Computed values

rock-salt KF by PET-MAD-S 1.6+D3(BJ) (machine-learned potential) → volume 18.5 Å³/atom [lab value: volume = 19.11 Å³/atom (diffraction)]